{"formula": "CsTlAg2Mn6Te8", "sg": "Pmc21", "xc": "r²SCAN+rVV10", "shear modulus G [GPa]": 7, "elastic modulus [GPa]": 20}
{"formula": "Re6OsPt", "sg": "P-6m2", "xc": "r2SCAN meta-GGA", "V/N [Å³/atom]": 14.6}
{"formula": "TiMo4N3", "sg": "P21/m", "xc": "anisotropic Eliashberg theory in PBEsol", "anisotropic Eliashberg Tc [K]": 9.5}
{"formula": "TiGe2O6", "sg": "Pnnm", "xc": "r2SCAN meta-GGA", "total (electronic + ionic) dielectric constant": 39.8}
{"formula": "Sc3As2Te", "sg": "P63/mmc", "case": "(20-21) surface plane", "xc": "r2SCAN meta-GGA", "surface energy γ [J/m2]": 0.98}
{"formula": "ZnCN2", "sg": "R-3m", "xc": "r²SCAN+rVV10", "V/N [Å³/atom]": 10.5, "experiment": "ZnCN2 (I-42d): volume = 13.16 Å³/atom (293 K, diffraction)"}
{"formula": "cubic perovskite SrNbO3", "case": "(210) surface plane", "xc": "r2SCAN meta-GGA", "surface energy γ [J/m2]": 1.41}
{"formula": "Ca3MgB8O16", "sg": "P21", "xc": "r2SCAN meta-GGA", "V/N [Å³/atom]": 10.0}
{"formula": "CaMgTe2", "sg": "P-3m1", "xc": "G0W0 with spin-orbit coupling", "calculated bandgap energy [eV]": 2.67}
{"formula": "TlCu2AsS4", "sg": "Ama2", "case": "temperature: 300", "xc": "Boltzmann equation in r²SCAN", "r2SCAN direction-averaged lattice thermal conductivity κL at room temperature [W/mK]": 0.58, "lowest directional κL at room temperature (r2SCAN, phonon BTE) [W/mK]": 0.54, "ratio of largest to smallest principal lattice thermal conductivity at room temperature from the phonon Boltzmann equation at the r²SCAN level": 1.11, "mean relative phonon linewidth at room temperature (BTE, r2SCAN) [%]": 7.28, "relative coherence contribution to the lattice thermal conductivity at room temperature (BTE, r2SCAN) [%]": 25.55}
{"formula": "Sc3Ti5C8", "sg": "R-3m", "xc": "r2SCAN meta-GGA", "density ρ [g/cm³]": 4.44, "energy relative to the most stable decomposition products [meV atom⁻¹]": 126, "E_coh per atom [eV per atom]": 6.74, "total DOS at the Fermi energy [per eV per atom]": 0.35}
{"formula": "NiS", "sg": "Fm-3m", "case": "(110) surface plane, NSP calculation", "xc": "r2SCAN meta-GGA", "surface energy γ [J/m2]": 0.57}
{"formula": "Ca5MgZn8O2N8", "sg": "P63mc", "xc": "r2SCAN meta-GGA", "V/N [Å³/atom]": 12.4}
{"formula": "Sc2TiC3", "sg": "P-3m1", "case": "spin-orbit: if heavy", "xc": "linear response in r²SCAN", "electron-phonon coupling strength": 0.52}
{"formula": "Ge3N4", "sg": "I-43d", "xc": "HSE06 with spin-orbit coupling where it matters, over all directions", "conduction-band effective mass [m_e]": 0.25}
{"formula": "NbTcN", "sg": "P4/nmm", "xc": "anisotropic Eliashberg theory in PBEsol", "anisotropic Eliashberg Tc [K]": 4.8}